DFT results

DFT-r2SCAN run on W2Ta2CN3 (Imm2), (1 0 0) surface plane, 4.4 Å film finished: D(E) averaged from about 0.2 eV below to about 0.2 eV above E_F = 0.661 states/eV per atom
DFT-r2SCAN run on LiC (Immm), neutral lithium on the carbon site, 32-atom cell finished: theoretical largest gap near E_F = 1.264 eV, theoretical HOMO-LUMO gap = 0.564 eV
PW91 run on C14 Laves phase Au2K (P63/mmc), (10-10) surface plane, 10.0 Å film (remark: doubtful) finished: D(E) averaged from about 0.2 eV below to about 0.2 eV above E_F = 0.265 states/eV per atom
SevenNet-0 (machine-learned potential) run on ordered AuBr0.5Cl0.5 (I41md) finished: frequency of the highest optical mode at Γ in the computed cell = 281.5 cm-1, ΔE_mix vs. I41/amd AuCl and I41/amd AuBr = -1.929 meV per atom
SCAN run on WMoTa2S8, isolated sheet (remark: doubtful: it includes the strain energy of another functional's geometry) finished: formation enthalpy = -1.03 eV/atom
PET-MAD-S 1.6+D3(BJ) (machine-learned potential) run on W3S5Se (Cm) finished: average volume per atom = 18.3 A^3/atom
DFT-PBE run on ZrPd12Ge2Si3 (P-6) finished: average volume per atom = 15.3 A^3/atom
DFT (LDA) run on tungstenite (tungsten disulfide) (P63/mmc), isolated sheet, 2 layers finished: E_vac − E_VBM = 5.38 eV; vs experimental value: WS2 (R3m): ionisation energy = 5.74 eV (film, 1 layer)
r2SCAN+D3(BJ) run on ThB2C (R-3m) finished: D(E) averaged from about 0.4 eV below to about 0.4 eV above E_F = 0.218 states/eV per atom
DFT-PBEsol run on lead, (0001) slab, about 12 Å thick, with Ge for the outermost Pb finished: E_vac − E_F = 4.75 eV
DFT-r2SCAN run on chalcopyrite cadmium tin arsenide, neutral cadmium vacancy defect, 32-atom cell, from the pure elements finished: ΔE_f = 2.54 eV
DFT-PBEsol run on ordered GaP0.5As0.5 (P3m1) finished: a-axis lattice constant = 3.909 Å, unit-cell parameter c = 6.446 Å, mass density = 4.777 g cm⁻³, average nearest-neighbour interatomic distance = 2.381 Å, smallest interatomic separation = 2.363 Å
DFT-r2SCAN run on alpha-cristobalite GeO2 (P41212), (001) surface, 10.8 Å film finished: average nearest-neighbour interatomic distance = 1.722 Å, height difference between the highest and lowest nuclei in the film = 9.993 Å, smallest interatomic separation = 1.628 Å
LAK run on ordered Hf0.5Zr0.5O2 (Pmmn) (remark: doubtful: it includes the strain energy of another functional's geometry) finished: formation enthalpy = -3.84 eV/atom
SCAN run on TaNb (P4/nmm) (remark: doubtful: it includes the strain energy of another functional's geometry) finished: formation enthalpy = 0.01 eV/atom
TPSS run on ZrBeSi (P63/mmc), In substituting for Si, 1 in 8 (remark: doubtful: it includes the strain energy of another functional's geometry) finished: substitution energy E_sub = 2.30 eV